Task: estimate the DFT-r2SCAN result for ordered CsSnBr1.25Cl1.75 (space group Pm, no. 6) (remark: doubtful).
Answer: direction-averaged hole mass m_h (harmonic mean) 2.479 m_e

Q: What does DFT-r2SCAN give for ordered YIn0.5Al0.5N2 (space group P3m1, no. 156)?
A: The calculated density is 4.992 g cm⁻³, the average distance from each atom to its closest neighbor is 2.088 Å, the unit-cell edge length a is 3.607 Å, the c is 11.09 Å and the average Y-site bond length (4 nearest neighbors) is 2.221 Å.

Task: estimate the PET-OMat-S (machine-learned potential) result for half-Heusler ZrRuTe.
Answer: Voigt–Reuss–Hill shear modulus 68.41 GPa, Young's modulus E in the Hill approximation 172.2 GPa, c11 211.1 GPa, c12 72.48 GPa, c44 67.82 GPa and Voigt-Reuss-Hill Poisson ratio ν_VRH 0.258

Task: estimate the DFT-HSE06 result for ScRhAu2 (space group P4/mmm) (+3% uniaxial strain along [110], other dimensions held).
Answer: calculated E_gap 0.0 eV

Q: What does DFT-PBEsol give for PdAuAgCu (space group P4mm, no. 99)?
A: The c13 is 154.6 GPa, the c33 is 176.6 GPa, the c44 is 74.31 GPa, the polarization-averaged intraband plasma energy is 6.731 eV, the intraband plasma frequency ω_p (E ∥ ab) is 6.700 eV and the ω_p ∥ c is 6.792 eV.

Task: estimate the PBEsol+DMFT result for ZrTiNbGa (space group Cmm2, no. 35).
Answer: largest lasting magnetic moment of any d shell in the paramagnetic regime 0.157 Bohr magnetons, largest instantaneous d-electron local moment 1.755 Bohr magnetons and QP mass enhancement 1.106

Task: estimate the DFT-PBEsol result for TiNb2Pt (space group Ama2, no. 40).
Answer: calculated E_gap 0.0 eV

Task: estimate the DFT-r2SCAN result for TiO2-II (space group Pbcn, no. 60) (+2.4% [010] uniaxial strain, lateral dimensions fixed).
Answer: calculated E_gap 3.0 eV
Measurements on TiO2 (Pbcn) find a band gap of 3.18 eV (powder, nanostructure, valence-loss EELS and UV-VIS diffuse reflectance).

Task: estimate the DFT-PBEsol result for CaHP (space group Pnma, no. 62).
Answer: E_form -0.8 eV atom⁻¹

Q: What does DFT-r2SCAN give for ordered Ga0.75Al0.25As0.25Sb0.75 (space group P3m1, no. 156) (-3% uniaxial strain parallel to [11-20])?
A: The mean atomic volume is 27 Å3/atom.

Q: What does DFT-PBEsol give for HfTiMoCu (space group F-43m)?
A: The Debye characteristic temperature from elastic data is 329.0 K.

Q: What does r²SCAN+SOC give for Ag2HgSiS2Se2 (space group Fmm2, no. 42)?
A: The direction-averaged hole mass m_h (harmonic mean) is 0.678 m_e.

Q: What does DFT-PBEsol give for TaTi3Sb2P2 (space group P3m1, no. 156) (remark: without LO-TO splitting)?
A: The highest optical phonon frequency at Γ is 431 cm-1.

Task: estimate the DFT-PBEsol result for La3TlZn2 (space group P-3m1, no. 164) (remark: doubtful: the cell and its end members may not have kept one structure).
Answer: ΔH_mix relative to LaTl (Pm-3m) and LaZn (Pm-3m) 20.84 meV atom⁻¹

Q: What does rev-vdW-DF2 give for La2SnN (space group R-3m, no. 166)?
A: The density of states within about 0.2 eV of the Fermi energy is 0.364 states/eV per atom and the ⟨v_F⟩ is 5.442 10⁵ m/s.

Task: estimate the DFT-PBEsol result for LaNiO4 (space group P-1, no. 2) (-2% uniaxial strain parallel to [001]).
Answer: density of states within about 0.2 eV of the Fermi energy 0.515 states/eV per atom, spin polarization near E_F -79.88 %, max. atomic spin moment m_s 0.516 Bohr magnetons, E_strained − E_unstrained 1.296 meV atom⁻¹ and stress along the uniaxial loading direction (positive for tension) -1.576 GPa

Task: estimate the DFT-r2SCAN result for BaSrCuAg (space group F-43m, no. 216).
Answer: calculated density 5.434 g cm⁻³, average distance from each atom to its closest neighbor 3.401 Å, unit-cell edge length a 7.854 Å and average Cu-site bond length (8 nearest neighbors) 3.401 Å

Q: What does MACE-MPA-0 (machine-learned potential) give for Ti4Fe (space group I4/m, no. 87) (under biaxial strain of +1.6% in the (001) plane, other dimensions fixed) (remark: without LO-TO splitting)?
A: The highest optical phonon frequency at Γ is 217 cm-1.

Q: What does PET-OMat-S (machine-learned potential) give for AgHfSb (space group P4/nmm, no. 129) (remark: doubtful: it relaxed to a cell whose proportions differ from the given one's by over 8%)?
A: The mean atomic volume is 23 Å3/atom.

Task: estimate the DFT-HSE06 result for Sc2NiGa (space group P4/mmm).
Answer: mean atomic volume 17 Å3/atom

Task: estimate the PET-OMat-S+D3(BJ) (machine-learned potential) result for ordered SrCaMgAs1.5P0.5 (space group Cm, no. 8).
Answer: B_0 47 GPa

Task: estimate the MACE-MPA-0 (machine-learned potential) result for 211 MAX phase V2AlC (-1% isotropic strain within the (11-20) plane) (remark: without LO-TO splitting).
Answer: highest optical phonon frequency at Γ 538 cm-1

Q: What does optB88-vdW give for AgIrS2 (space group R-3m, no. 166)?
A: The mean atomic volume is 20 Å3/atom.

Task: estimate the SCC-DFTB (tight binding) result for C (space group Fd-3m) (-1.2% uniaxial strain along [111]).
Answer: mean atomic volume 6 Å3/atom
Experimentally, unstrained C (Fd-3m) has a volume of 5.67 Å³/atom (293 K, diffraction).